DFT results

HSE run on CuHfLi2O4 (space group I-4m2, no. 119) finished: theoretical least direct gap = 2.94 eV, theoretical band gap with spin-orbit coupling = 2.90 eV
r²SCAN+rVV10 run on BaPtBi (space group P-6m2) finished: elastic constant (C11) = 109 GPa, elastic constant (C12) = 79.4 GPa, elastic constant (C13) = 33.0 GPa, elastic constant (C33) = 59.8 GPa, elastic constant (C44) = 22.9 GPa
r²SCAN run on CrGa5Ru6 (space group Immm, no. 71) finished: nearest neighbours (Ru–Ga) = 2.54 Å, nearest neighbours (Cr–Ru) = 2.62 Å
r²SCAN+U run on Cu6RhF12 (space group R-3) finished: formation energy = -1.6 eV/atom
r²SCAN run on Mg2RuY2 (space group I4/mmm, no. 139) finished: interband ε2 (3 eV) = 9.4, interband ε2 (5 eV) = 6.0
r²SCAN+rVV10 run on Ga2I6LiTl3 (space group C2/m, no. 12) finished: energy above hull = 80 meV/atom, cohesive energy = 2.61 eV/atom, density = 5.75 g/cm³, formation energy with spin-orbit coupling = -0.611 eV/atom
r²SCAN+U+rVV10 shifted to the HSE06 gap run on I6Rb2W (space group I4/m, no. 87) finished: refractive index at 589 nm (across c) = 2.09, refractive index at 589 nm (along c) = 2.25
r²SCAN+rVV10 run on CuInTe3Zr (space group P2_1/m, no. 11) finished: field gradient Vzz (Cu) = 1.81 ×10²¹ V/m², field gradient's asymmetry (Cu) = 0.01, quadrupole coupling size (Cu) = 9.61 MHz, highest NQR line (Cu) = 4.80 MHz, field gradient Vzz (In) = 4.60 ×10²¹ V/m², field gradient's asymmetry (In) = 0.16
HSE run on Lu4O12Zr3 (space group P-1, no. 2) finished: theoretical band gap = 5.8 eV
r²SCAN run on Au2Ba6N (space group P2_1/c, no. 14) finished: formation energy = -0.6 eV/atom
r²SCAN run on B2Co13Nd3 (space group P6/mmm, no. 191) finished: volume = 13 Å³/atom [experiment: volume = 13.35 Å³/atom (diffraction)]
r²SCAN+U+rVV10 run on Br3MnN (space group C2/m, no. 12) finished: electron effective mass = 5.30 m_e
r²SCAN+rVV10 run on In(NO3)3·5H2O (space group C2/c) finished: electron density of states mass = 16 m_e, effective density of conduction states at 300 K = 1.7e+21 per cm³, distance to the next conduction band = 0.00 eV, hole mass = 27 m_e, hole density of states mass = 19 m_e, effective density of valence states at 300 K = 2.1e+21 per cm³
r²SCAN run on F6Fr2KRu (space group Fm-3m, no. 225) finished: magnetisation = 0.060 T
r²SCAN + spin-orbit coupling run on HgS3Zn2 (space group Fdd2, no. 43) finished: valence spin splitting = 0.00 meV, valence spin splitting coefficient α = 0.13 eV Å, conduction spin splitting = 0.00 meV
r²SCAN run on Co3La2NiP4 (space group P-4m2, no. 115) finished: shear modulus = 87.0 GPa, Young's modulus = 217 GPa, Poisson ratio = 0.25, density = 6.97 g/cm³, hydrostatic bulk modulus = 143 GPa, universal anisotropy index = 0.23
r²SCAN run on Ag2F7Mg2 (space group Fd-3m, no. 227) finished: colour CIELAB (L*) = 25, colour CIELAB (a*) = -7, colour CIELAB (b*) = -3, colour CIELAB (C*) = 8
r²SCAN run on Ni3Cu4Ge2 (space group P-62m) finished: shear modulus = 54.5 GPa, Young's modulus = 148 GPa, Poisson ratio = 0.36, density = 9.04 g/cm³, hydrostatic bulk modulus = 171 GPa, universal anisotropy index = 0.06
r²SCAN run on V6CrPt (space group Amm2) finished: sizes of spin moments (with spin-orbit coupling, Cr) = 1.49 μB, net spin moment (with spin-orbit coupling) = 0.36 μB per formula unit
r²SCAN+rVV10 run on SnGeS2 (space group Pmn21) finished: nearest neighbours (Ge–S) = 2.43 Å, nearest neighbours (Sn–S) = 2.61 Å
r²SCAN+rVV10 run on C3H4BrN3O3Pb (space group Pna2_1, no. 33) finished: mean Bader basin volume (Pb) = 22.7 Å³, mean Bader basin volume (C) = 6.9 Å³, mean Bader basin volume (O) = 17.1 Å³, mean Bader basin volume (N) = 12.8 Å³, mean Bader basin volume (H) = 3.0 Å³, mean Bader basin volume (Br) = 37.8 Å³
r²SCAN+U run on AgCoF3 (space group P-1) finished: electrons per atom (filled shells, Ag 4d) = 10, band centre from the valence band top (filled shells, Ag 4d) = -1.14 eV, electrons per atom (filled shells, Co 3d) = 7.1, band centre from the valence band top (filled shells, Co 3d) = -2.41 eV, electrons per atom (filled shells, F 2p) = 5.7, band centre from the valence band top (filled shells, F 2p) = -4.31 eV
r²SCAN run on Sc3Rh2Cu (space group P4/mmm) finished: field gradient Vzz (Rh) = 1.50 ×10²¹ V/m², field gradient's asymmetry (Rh) = 0.00, field gradient Vzz (Cu) = 0.83 ×10²¹ V/m², field gradient's asymmetry (Cu) = 0.00, quadrupole coupling size (Cu) = 4.43 MHz, highest NQR line (Cu) = 2.22 MHz
r²SCAN run on PdPt9Ti2 (space group P4/mmm, no. 123) finished: mean Bader charge (Ti) = 1.70 e, mean Bader charge (Pd) = 0.10 e, mean Bader charge (Pt) = -0.39 e
r²SCAN run on C2InNNb4 (space group P-6m2, no. 187) finished: bulk modulus = 210 GPa
r²SCAN+U+rVV10 run on ordered Cs1.5K0.5MnCl4 (space group P-3m1, no. 164) finished: largest spin moment within a sphere = 4.28 μB
r²SCAN run on Cu3Ge4La2Sc (space group P-4m2, no. 115) finished: quadrupole coupling size (Sc) = 3.73 MHz, highest NQR line (Sc) = 0.798 MHz
r²SCAN run on B3NbTa (space group Cmcm, no. 63) finished: states at the Fermi level per eV per atom of its element (Ta 5d) = 0.47, states at the Fermi level per eV per atom of its element (Nb 4d) = 0.57, states at the Fermi level per eV per atom of its element (B 2p) = 0.078
r²SCAN+U run on B2CeClO4 (space group P-1, no. 2) finished: mean Bader basin volume (Ce) = 17.7 Å³, mean Bader basin volume (B) = 1.5 Å³, mean Bader basin volume (O) = 14.1 Å³, mean Bader basin volume (Cl) = 29.0 Å³
HSE run on MgTi2VO6 (space group R3) finished: theoretical least direct gap = 1.65 eV
r²SCAN run on NbNi6Zn5 (space group P2/m, no. 10) finished: elastic constant (C46) = 24.5 GPa
HSE run on C10H16CaCuO10 (space group P-1, no. 2) finished: theoretical least direct gap = 4.45 eV